First-principles data

Task: estimate the HSE06 result for La2Ag2Cu (C2/m).
Answer: calculated band gap Eg 0.0 eV

Q: What does PBEsol give for tetragonal Fe1 Ge2 Sc2 Zn4 (I4/mmm, tetragonal) (opposite spins on successive (001) layers)?
A: The calculated band gap Eg is 0.0 eV.

Task: estimate the M06-SX result for monoclinic Al2 As1 In6 P2 Sb5 (Cm, monoclinic).
Answer: calculated band gap Eg 0.7 eV

In the lab, MgSe (zinc blende, F-43m) at ambient pressure shows a band gap of 4.05 eV (300 K).
Task: estimate the WC result for rock-salt MgSe (Fm-3m) (at 2 GPa).
Answer: calculated band gap Eg 1.9 eV

Experimentally, SnS0.75Se0.25 (alloy, orthorhombic, Pnma) has a smallest direct gap of 1.2 eV (film, UV-Vis transmission).
Q: What does LAK give for orthorhombic S3 Se1 Sn4 (Amm2, orthorhombic) (at 3 gigapascals)?
A: The calculated band gap Eg is 0.3 eV.

Experimentally, unstrained Co1 La1 O3 (rhombohedral distorted perovskite, R-3c) has a band gap of 0.6 eV.
Task: estimate the LDA result for rhombohedral Co1 La1 O3 (R-3c, rhombohedral) (under biaxial strain of +1% in the (0001) plane, other dimensions fixed).
Answer: calculated band gap Eg 0.0 eV

Q: What does HSE06+D3(BJ) give for triclinic CH6N3O4Re (P-1, triclinic) (at 4 gigapascals)?
A: The calculated band gap Eg is 4.5 eV.

Task: estimate the PBEsol result for MoSi2 (P6422) (on the lattice of TaSi2) (remark: doubtful: the gap is so narrow that the bands may be crossed or inverted).
Answer: calculated band gap Eg 0.1 eV

Q: What does HSE06 give for rhombohedral Br6 In2 K1 Sc1 (R3, rhombohedral) (at 3 gigapascals)?
A: The calculated band gap Eg is 3.3 eV.

Q: What does HSE06 give for cubic Ag1 Pt7 (Fm-3m, cubic)?
A: The calculated band gap Eg is 0.0 eV.

Q: What does RS-DDH give for orthorhombic SiS2 (-4.5% (010) biaxial strain)?
A: The calculated band gap Eg is 4.5 eV.

Task: estimate the SCAN result for CsHgAlF6 (P312).
Answer: calculated band gap Eg 3.9 eV

Q: What does LDA give for Cr6SnSi (R-3)?
A: The calculated band gap Eg is 0.0 eV.

Q: What does HSE06 give for tetragonal Ca2 Ir4 Si3 Zn1 (P-4m2, tetragonal) (constrained to the Ca2Ir4ZnGe3 lattice)?
A: The calculated band gap Eg is 0.0 eV.

Task: estimate the revTPSS result for tetragonal Ag1 Ni5 P1 (P4/mmm, tetragonal).
Answer: calculated band gap Eg 0.0 eV

Q: What does PBEsol give for orthorhombic Bi3 Sc4 Te1 (Cmmm, orthorhombic)?
A: The calculated band gap Eg is 0.0 eV.

Q: What does HSE06 give for monoclinic Cd1 Hg4 Mg1 S6 (Cm, monoclinic) (+1.6% [100] uniaxial strain)?
A: The calculated band gap Eg is 1.3 eV.

Task: estimate the r2SCAN0 result for monoclinic Ag2 Cr1 Ga1 O4 (C2/m, monoclinic).
Answer: calculated band gap Eg 3.5 eV

Task: estimate the HSE06@PBE result for monoclinic Au1 Cl4 K1 (P21/c, monoclinic) (+0.8% [010] uniaxial strain).
Answer: calculated band gap Eg 2.8 eV

Q: What does PBEsol give for rhombohedral Ag1 Au1 (R-3m, rhombohedral)?
A: The calculated band gap Eg is 0.0 eV.

Task: estimate the HSE06 result for rhombohedral As2 In4 N1 Sb1 (R3m, rhombohedral) (-3% [0001] uniaxial strain).
Answer: calculated band gap Eg 0.0 eV

Q: What does r2SCAN give for rhombohedral Li2 Na1 Rh3 S6 (R-3, rhombohedral)?
A: The calculated band gap Eg is 1.2 eV.

Q: What does HSE06 give for monoclinic Cr1 In1 Te4 (P2/m, monoclinic) (-4.5% [010] uniaxial strain) (remark: doubtful: it relaxed to a cell whose proportions differ from the given one's by over 8%)?
A: The calculated band gap Eg is 0.0 eV.

Q: What does TPSS give for tetragonal Ir1 Ni1 Si1 (P4/nmm, tetragonal)?
A: The calculated band gap Eg is 0.0 eV.

Task: estimate the r2SCAN result for orthorhombic Mo6 Nb1 Ta5 (Immm, orthorhombic) (+5.4% shear, axes [001] and [010]).
Answer: calculated band gap Eg 0.0 eV

Task: estimate the GW (G0W0@HSE06) result for triclinic Au1 Cs1 O8 S2 (P-1, triclinic) (constrained to the RbAuS2O8 lattice).
Answer: calculated band gap Eg 5.4 eV

Measurements on Al2SiO5 (Pnma) find a band gap of 9.1 eV (single crystal, XPS valence edge plus core-level electron energy loss onset).
Q: What does HSE06 give for sillimanite (Al2SiO5) (Pnma, orthorhombic)?
A: The calculated band gap Eg is 7.1 eV.

Task: estimate the HSE12s result for cubic Cd1 Zn1 (Pm-3m, cubic).
Answer: calculated band gap Eg 0.0 eV

Q: What does M08-SO give for tetragonal Cl6 I1 N1 (P-421m, tetragonal)?
A: The calculated band gap Eg is 5.5 eV.

Q: What does vdW-DF-cx give for rhombohedral Cd1 Pb3 S2 Se2 (R3m, rhombohedral) (-2.25% (11-20) biaxial strain)?
A: The calculated band gap Eg is 0.5 eV.

Task: estimate the HSE06 result for Cd2Pd6B (Fm-3m).
Answer: calculated band gap Eg 0.0 eV

Q: What does HSE06@PBE give for Cs3Cl2Br (P-6m2) (+0.8% uniaxial strain along [0001])?
A: The calculated band gap Eg is 5.7 eV.